NiIrCu6 (P4/mmm), +2% equibiaxial strain in (001), other strain components zero by SOGGA => computed bandgap energy 0.00 eV
PbHgSe2 (P3m1) by PBEsol => V/N 29.2 Å^3/atom
C6H2Cl2O4 (P21/c), -1% biaxial strain in the (001) plane by r2SCAN+D3(BJ) => V/N 12.1 Å^3/atom; vs lab value: unstrained C6H2Cl2O4 (P21/c): volume 12.31 Å³/atom (100 K, diffraction)
Sc2In2GaN5 (R3m), at 10 GPa by PBEsol => electron effective mass m* 0.49 mₑ
In3AlN2As2 (Pmm2) by HSE06 (remark: doubtful: it includes the strain energy of another functional's geometry) => formation enthalpy -0.10 eV/atom
RuBiO3 (Pm-3m), constrained to the CrBiO3 lattice by HSE06 => computed bandgap energy 0.00 eV
Zr4IrZn3 (Pmmm) by OFR2 => electronic density of states near the Fermi level (within about 0.2 eV) 0.620 states/eV per atom
CrPt2In (P4/mmm), +2.4% biaxial strain in the (001) plane, other dimensions held by MACE-MPA-0 (machine-learned potential) => strain-induced change in total energy 17.96 meV/atom, mean in-plane stress σ∥ (positive = tensile) 6.796 GPa
BaAgCuSe2 (Cmme) by r2SCAN+D3(BJ) (remark: doubtful: it includes the strain energy of another functional's geometry) => formation enthalpy -0.99 eV/atom
TaTiC (R3m) by r2SCAN => V/N 13.5 Å^3/atom
Ga5N2PAs2 (R3m), -2.4% biaxial strain in the (0001) plane by PBEsol => electronic density of states near the Fermi level (within about 0.2 eV) 0.052 states/eV per atom, strain-induced change in total energy 12.45 meV/atom, mean in-plane stress σ∥ (positive = tensile) -4.953 GPa
Y4GaInN6 (C2/m) by mBEEF => computed bandgap energy 1.76 eV
Mn2FeSi (P4/mmm) by r2SCAN (remark: doubtful: it relaxed to a cell whose proportions differ from the given one's by over 8%) => V/N 12.1 Å^3/atom
K6OSe2 (P-3m1) by MACE-MPA-0 (machine-learned potential) (remark: without LO-TO splitting) => highest-frequency Γ mode without LO–TO splitting 277 cm-1
C2H10BN (P21/c), at a pressure of 1.5 GPa by AK13 (remark: doubtful) => electron effective mass m* 2.70 mₑ
Zn5S2SeTe2 (Cm) by PET-OMAD-S (machine-learned potential) => lowest zone-center optical phonon frequency (negative if imaginary) 47.43 cm-1